Calculated properties

At the M11 level, PbHgSe2 in P-4m2, No. 115 (+3% biaxial strain parallel to (110)) shows a calculated VBM–CBM gap of 4.48 eV.
In the lab, Sr3Al2O6 (Pa-3) shows a band gap of 6.3 eV. According to HSE, Sr3Al2O6 in I4/mmm has a calculated VBM–CBM gap of 3.65 eV.
According to BLYP, Ga5N2As3 in R3m, No. 160 (under 12 GPa pressure) has a calculated VBM–CBM gap of 0.00 eV.
According to GGA-PBEsol, SnHfPb2O6 in R3, No. 146 has a calculated VBM–CBM gap of 2.85 eV.
According to PBEsol+SOC, PbSnGe3Si3 in Pm, No. 6 has a calculated VBM–CBM gap of 0.00 eV.
According to HSE12s, Pb2ScNaO6 in R3, No. 146 (-0.5% biaxial strain parallel to (10-10)) has a calculated VBM–CBM gap of 2.15 eV.
At the HSE level, InPdRuMg in F-43m, No. 216 (-2.4% (111) biaxial strain, out-of-plane dimension fixed) shows a calculated VBM–CBM gap of 0.00 eV.
According to r²SCAN+D3(BJ)-ATM, Y3LaSr3O9 in R3, No. 146 (with the lattice vectors of Ba3LaY3O9) has a calculated VBM–CBM gap of 3.85 eV.
According to WC, Fe2Mn in Cmcm, No. 63 (+2.4% biaxial strain parallel to (100)) has a calculated VBM–CBM gap of 0.00 eV.
At the HSE level, TiSi2C3 in I-4m2, No. 119 shows a calculated VBM–CBM gap of 1.67 eV.
According to r²SCAN, Ru2BaBP in I4mm, No. 107 has a calculated VBM–CBM gap of 0.00 eV.
At the HSE level, MgCd3Te4 in R3m shows a calculated VBM–CBM gap of 1.82 eV.
According to DD-r²SCANH, Rb2ZnI3Cl in Immm has a calculated VBM–CBM gap of 3.73 eV.
According to HSE, Co3IrNb2 in R-3m, No. 166 has a calculated VBM–CBM gap of 0.00 eV.
According to HSE, MgCd5S6 in Cm has a calculated VBM–CBM gap of 2.44 eV.
According to HSE12, Fe2CaSi2 in I4/mmm, No. 139 (under uniaxial strain of -1% in the [100] direction) has a calculated VBM–CBM gap of 0.00 eV.
At the vdW-DF-C09 level, ZrTi in P-6m2 (3 + 3 superlattice) shows a calculated VBM–CBM gap of 0.00 eV.
According to GGA-PBEsol, Pb6SSe4Te in P3m1, No. 156 has a calculated VBM–CBM gap of 0.25 eV.
At the r²SCAN level, InLi2NaP2 in P-3m1, No. 164 shows a calculated VBM–CBM gap of 0.78 eV.
According to r²SCAN, CdScAsSe in R3m has a calculated VBM–CBM gap of 2.04 eV.
At the MS-PBEl level, ScAg5Si in P4/mmm (on the lattice of ScPt5Si) shows a calculated VBM–CBM gap of 0.00 eV.
According to GGA-PBEsol, SrCaPtCu in F-43m (on the lattice of SrCaPtAu) has a calculated VBM–CBM gap of 0.00 eV.
According to HISS, Pt8Mn in I4/mmm, No. 139 (+4.5% [100]/[001] shear strain) has a calculated VBM–CBM gap of 0.00 eV.
In the lab, H2CdO2 (P-3m1) shows a band gap of 4.45 eV (nanostructure, 40 nm, optical absorption). According to evGW@r²SCAN, H2CdO2 in Cm (+2% biaxial strain in the (001) plane) has a calculated VBM–CBM gap of 4.54 eV.